Calculated properties

zircon-type scandium orthoarsenate (space group I4_1/amd, #141) was studied in HSE06, where its computed least direct gap equals 6.09 eV, its computed band gap with spin-orbit coupling equals 6.09 eV, its density equals 4.42 g/cm³ and its energy above competing phases equals -114 meV/atom.
BeMgSi2P4 (space group I-4, #82) was studied in r2SCAN (remark: no self-trapped carrier was found), where its hole self-trapping energy equals 0.00 eV.
Zr4Hf8CN7 (space group R3m, #160) (treated as non-magnetic) was studied in r2SCAN, where its density equals 11.13 g/cm³, its cohesive energy equals 7.27 eV/atom and its states at Fermi level equals 0.333 per eV per atom.
Zr3La2O9 (space group C2/m, #12) was studied in G0W0 from r2SCAN, where its computed band gap by G0W0 equals 5.31 eV.
Cs2Sn2O3 (space group I213) was studied in r2SCAN, where its net magnetic moment equals 0.00 μB per atom.
Within r2SCAN+rVV10, BiYCaSe4 (space group P2/m, #10) is found to have a shear modulus of 29 GPa and a Young's modulus of 72 GPa.
Within HSE06, GaCsS3 (space group P2_1/c, #14) is found to have a computed band gap of 3.67 eV. When it is measured, the band gap is 2.78 eV (powder, optical absorption edge).
thallium gallium ditelluride (space group I4/mcm, #140) was studied in r2SCAN, where its density equals 6.92 g/cm³, its energy above competing phases equals -69 meV/atom and its cohesive energy equals 2.82 eV/atom.
RhSc7La8O24(1-10) (space group P-1, #2) was studied in r2SCAN, where its surface energy equals 1.31 J/m².
ZnNa2SiSe4(100) (space group I-4, #82) was studied in RPBE (remark: relaxed again to a c axis 8% longer than its try's), where its adsorption energy of H by RPBE equals 1.27 eV.
AlPtY(100) (space group Pnma, #62) was studied in r2SCAN, where its surface energy equals 1.49 J/m².
The (112) surface of Sr4Ca11MgO16 (space group I4/mmm) was studied in r2SCAN, where its surface energy equals 1.57 J/m².
In3Li8 (space group R-3m, #166) was studied in r2SCAN, where its density equals 3.28 g/cm³, its energy above competing phases equals 6 meV/atom, its cohesive energy equals 2.11 eV/atom and its states at Fermi level equals 0.36 per eV per atom.
Nb4Ru (space group C2/m) was studied in r2SCAN, where its bulk modulus equals 202 GPa.
Within r2SCAN+U, CoMn2O3 (space group P-3m1) is found to have a density of 5.71 g/cm³.
Within HSEsol, Ga16HgMg7Te16Se16 (space group C2, #5) is found to have a computed band gap of 2.17 eV.